Simulation summary

Li3AgAuF5 in Imm2, no. 44 | SevenNet-0 (machine-learned potential) (remark: doubtful: it includes the strain energy of another functional's geometry) | ΔEf: -2.02 eV/atom
CuInIr4O8 in F-43m, no. 216 | GGA-PBE | density of electronic states g(E) within roughly 0.4 eV on either side of the Fermi level: 0.297 states/eV per atom
γ-TeO2, +1.5% biaxial strain in the (001) plane, other dimensions held | PBE+D3(BJ) | theoretical Eg^dir: 3.135 eV; vs experiment: unstrained TeO2 (alpha-TeO2 (paratellurite), P41212): smallest direct gap = 3.79 eV (powder, diffuse reflectance spectroscopy)
Si7C in P-43m, no. 215 | GGA-PBEsol | V/N: 17.2 A^3/atom
B3NP2 in P3m1, +1.5% uniaxial strain along [11-20] | GGA-PBE | V/N: 10.0 A^3/atom
MoTe2, freestanding sheet | GGA-PBEsol | ionization potential (IP): 4.94 eV
In5Al3N8 in C2/m, +0.5% biaxial strain in the (010) plane | SCAN | hole eff. mass (directional harmonic avg.): 0.689 m_0
Mo3VTe8 in P-6m2, no. 187, +3% biaxial strain in the (0001) plane | DFT-LDA | largest local magnetic moment (spin contribution): 0.911 μB
CdS in P-6m2, no. 187 | optB88-vdW | ΔEf: -0.54 eV/atom; vs experiment: CdS (hexagonal, P63mc): formation enthalpy = -161.9 kJ/mol
MoReSe4, freestanding sheet | GGA-PBEsol | density of electronic states g(E) within roughly 0.2 eV on either side of the Fermi level: 0.423 states/eV per atom
Zn7S4Se3 in R3m, no. 160, R3m order with 29% unlike pairs | Stillinger-Weber (force field) | total energy with respect to the R3m configuration with 14% unlike-atom pairs: 1.190 meV/atom
Y3ScCu4 in Im-3m, +3% biaxial strain in the (001) plane | DFT-LDA (remark: doubtful) | strain energy: 13.68 meV/atom